Within DFT (LDA), sulfur replacing oxygen (S_O) in a sheet of GeO (germanium monoxide) (1/16 substitution) (remark: doubtful) is found to have an ionisation energy of 5.8 eV.
Within WC, Ag2SiTe3 (010) (P21/c) (10.9 Å thick film) is found to have an ionisation energy of 5.0 eV.
Within r2SCAN+D3(BJ), a sheet of Mo2S3Te (P2/m) (1 layer) (remark: doubtful) is found to have an ionisation energy of 6.2 eV.
Within hybrid DFT (HSE06), a 2D form of GeSe (germanium selenide) (R-3m) (3-layer slab) (remark: doubtful) is found to have an ionisation energy of 4.0 eV. When GeSe (orthorhombic layered, Pnma) is measured, the ionisation energy is 5.48 eV (XPS).
A (100) slab of AgGaS2 (silver gallium sulfide) (Pmn21) (7.8 Å thick film) was studied in vdW-DF3-opt1, where its ionisation energy equals 5.9 eV.
A 2D form of ZnPbSeTe was studied in DFT (r2SCAN) (remark: doubtful), where its ionisation energy equals 5.9 eV.
Within HSEsol, ZrRb2Cl4Br2 (010) (C2/m) (10.9 Å thick film) is found to have an ionisation energy of 7.8 eV.
A 2D form of ZrHf2S4Se2 (Cm) (1 monolayer) was studied in rVV10, where its ionisation energy equals 6.1 eV.
Within DFT (LDA), TlSe-type thallium monosulfide (100) (3.8 Å thick film) is found to have an ionisation energy of 5.5 eV.
In2STe2 (100) (Imm2) (6.5 Å thick film) was studied in hybrid DFT (HSE06), where its ionisation energy equals 6.2 eV.
Within PBEsol+D3, a sheet of InSbSeTe2 (R-3m) (2 layers) is found to have an ionisation energy of 4.8 eV.
A (100)-cut slab of ScTe4 (~13 Å thick) was studied in hybrid DFT (HSE06) (remark: doubtful: this k-mesh is coarse for a metal), where its ionisation energy equals 5.3 eV.
Within TASK, a 2D form of ReSTe (P-1) (2-layer slab) is found to have an ionisation energy of 5.0 eV.
Within r2SCAN+rVV10, Pb2HgBr4 (110) (C2/m) (12.7 Å thick film) is found to have an ionisation energy of 5.9 eV.
Within DFT (LDA), a (001) slab of Ca2NH (calcium nitride hydride) (Fd-3m) (12.5 Å thick film) is found to have an ionisation energy of 3.4 eV.
Within DFT (LDA), a (010) slab of TiSiO4 (titanium orthosilicate) (P21/c) (8.8 Å thick film) is found to have an ionisation energy of 8.0 eV.
A 2D form of ordered Hf0.5Ti0.5S0.5Se1.5 (Pm) (1 monolayer) was studied in HSE06+D3(BJ) (remark: doubtful: this k-mesh is coarse for a metal), where its ionisation energy equals 5.9 eV.
Within r2SCAN+D3(BJ), ZnSb2 (100) (P43212) (8.9 Å thick film) is found to have an ionisation energy of 5.1 eV.
Within HISS, Al4NP3 (11-20) (R3m) (3.7 Å thick film) is found to have an ionisation energy of 6.7 eV.
The (101) surface of TlSe-type TlInTe2 (I4/mcm) (5.4 Å film) was studied in DFT (LDA), where its ionisation energy equals 5.1 eV.
Within DFT (r2SCAN), Hg3S2Se (010) (Cmc21) (3.6 Å thick film) is found to have an ionisation energy of 5.5 eV.
Within r2SCAN+rVV10, a sheet of BSe (R-3m) (2 layers) is found to have an ionisation energy of 5.5 eV.
Within hybrid DFT (HSE06), Bi2PdRuHf2 (010) (I-42d) (9.0 Å thick film) is found to have an ionisation energy of 4.0 eV.
Within HISS, Al2FeLiO6 (010) (C2/m) (4.2 Å thick film) (remark: not the ground state) is found to have an ionisation energy of 7.6 eV.